Calculated properties

We ran PBEsol on orthorhombic W₃S₈O (space group Cmmm) (at 8 GPa) and found that its cell volume per atom is 23.9 Å³/atom. We ran PBEsol on orthorhombic MgLuNO (space group Pmma) (remark: doubtful) and found that its ε_∞ (isotropic average) is 5.069 and its mean long-wavelength refractive index is 2.252. When monoclinic SrCa₃Au₄As₄ (space group C2/m) is calculated with r2SCAN (remark: doubtful: the cell and its end members may not have kept one structure), the ΔE_mix vs. P63/mmc SrAuAs and P63/mmc CaAuAs is 4.025 meV atom⁻¹. When MgAu2Zn (space group P4/mmm) is calculated with HSE06 (remark: doubtful: it includes the strain energy of another functional's geometry), the formation energy from the elements is -0.42 eV/atom. We ran PBEsol on rhombohedral Hg₄ZnSSe₄ (space group R3m) and found that its formation energy from the elements is -0.28 eV/atom. We ran PBEsol on monoclinic RhCo₃Pt₂ (space group P2/m) and found that its Rh-site bond length averaged over the 12 nearest neighbours is 2.609 angstrom. When dhcp palladium (space group P6₃/mmc) (+1.6% [11-20] uniaxial strain) is calculated with vdW-DF-cx, the cell volume per atom is 14.7 Å³/atom. Experiment gives unstrained Pd (Fm-3m) a volume of 14.71 Å³/atom (diffraction). When GePtS2Se2 (space group Imm2) is calculated with HSE06, the calculated minimum direct band gap is 1.193 eV. When BeCu2Br4 (space group I-42m) is calculated with PBEsol, the formation energy from the elements is -0.68 eV/atom. We ran AM05 on tetragonal BaAu₃Si (space group I4mm) and found that its formation energy from the elements is -0.52 eV/atom. We ran MS1 on CoAl4 (space group I4/mmm) and found that its cell volume per atom is 14.4 Å³/atom. When orthorhombic NbRuMo₄ (space group Cmm2) is calculated with HSE06, the formation energy from the elements is 0.03 eV/atom. We ran GFN1-xTB (tight binding) on tetragonal Al₄PAs₂Sb (space group P-4m2) and found that its lowest zone-centre optic mode frequency (negative when imaginary) is -35.75 cm-1. When Zr3V2NbN6 (space group P3m1) is calculated with PBEsol, the second-order elastic constant C33 is 455.9 GPa, the second-order elastic constant C44 is 205.7 GPa, the Poisson's ratio (Hill) is 0.279, the polycrystalline longitudinal sound velocity is 8.220 km/s, the polycrystalline shear wave velocity is 4.552 km/s and the Debye characteristic temperature from elastic data is 690.7 K. We ran PBEsol on orthorhombic TiCo₂Ni (space group Cmmm) and found that its cell volume per atom is 11.2 Å³/atom. When NbVO5 (space group Pmn21) is calculated with OFR2 (remark: doubtful: it includes the strain energy of another functional's geometry), the formation energy from the elements is -2.55 eV/atom. We ran r2SCAN on monoclinic In₃AlGa₃SbAs₆ (space group Cm) and found that its highest Γ-point phonon frequency of the simulation cell is 341.2 cm-1 and its ΔE_mix vs. Cm In₃Ga₄SbAs₆ and Cm In₃Al₄SbAs₆ is -0.495 meV atom⁻¹. When orthorhombic Cs₂ZrSe₃ (space group Cmcm) is calculated with MACE-MPA-0+D3(BJ) (machine-learned potential) (remark: without LO-TO splitting), the highest Γ-point phonon frequency is 285 cm-1. We ran TM on RbZn2AlS4 (space group I-42m) (remark: doubtful) and found that its direction-averaged hole mass m_h (harmonic mean) is 1.823 m_0. We ran LDA on hexagonal-diamond germanium (lonsdaleite-type starting structure) and found that its ΔE vs. the cubic diamond phase is 17.82 meV atom⁻¹. When cubic MgPtZnIn (space group F-43m) is calculated with PBEsol (remark: without LO-TO splitting), the highest Γ-point phonon frequency is 239 cm-1. We ran r2SCAN on orthorhombic Nb₅Pb₃ (space group Cmmm) and found that its lowest zone-centre optic mode frequency (negative when imaginary) is 61.02 cm-1. When Y2RhAgAl4 (space group Amm2) is calculated with PET-OMAD-S (machine-learned potential), the lowest zone-centre optic mode frequency (negative when imaginary) is 103.2 cm-1. We ran r2SCAN on Sr3Sc2O5S (space group P4/mmm) (+2.25% biaxial strain in the (001) plane) and found that its calculated E_gap is 3.92 eV. When MoO2Br2 (space group Cc) is calculated with HSE06, the calculated E_gap is 2.11 eV. When orthorhombic Cs₄CdHgBr₂ (space group Amm2) is calculated with r2SCAN, the formation energy from the elements is -1.11 eV/atom. We ran optB88-vdW on hexagonal V₂W₃N₅ (space group P-6m2) (remark: doubtful: it includes the strain energy of another functional's geometry) and found that its formation energy from the elements is -0.76 eV/atom. When monoclinic Pb₂SnZnS₄ (space group Pm) is calculated with PBEsol, the lowest zone-centre optic mode frequency (negative when imaginary) is 18.41 cm-1, the ε_∞ (isotropic average) is 8.712 and the mean long-wavelength refractive index is 2.952. When orthorhombic TaTiCN (space group Pmm2) is calculated with PET-OMat-S (machine-learned potential), the incompressibility is 244 GPa. We ran r2SCAN on quaternary Heusler VFeCoSi and found that its average DOS within approximately ±0.2 eV of the Fermi level is 0.301 states/eV per atom, its average band velocity magnitude at E_F is 2.184 10⁵ m/s, its spin polarization near the Fermi level is 89.51 % and its largest local magnetic moment (spin contribution) is 1.265 Bohr magnetons. We ran LDA on AgCuSn4 (space group P4/mmm) and found that its cell volume per atom is 22.7 Å³/atom. When trigonal SiP (silicon phosphide) (space group P-3m1) (ε_biax = +1% in the (0001) plane) is calculated with r2SCAN+rVV10, the energy difference ΔE with respect to the unstrained lattice is 2.603 meV atom⁻¹ and the average in-plane stress (σ_xx + σ_yy)/2 (tensile > 0) is 2.022 GPa.